First-principles data

Calculations on Cu3Ga3SiSe8 (P-4) with DFT-r2SCAN yield a mean atomic volume of 22 Å3/atom.

With DFT-r2SCAN, we obtain for BeHgS2 (I-42d) a mean atomic volume of 19 Å3/atom.

With DFT-PBEsol, we obtain for zirconium dodecaboride (Fm-3m) a mean atomic volume of 8 Å3/atom. Measurements on it find a volume of 7.82 Å³/atom (293 K, diffraction).

With DFT-r2SCAN, we obtain for Ti3C2As (P63/mmc) a mean atomic volume of 12 Å3/atom.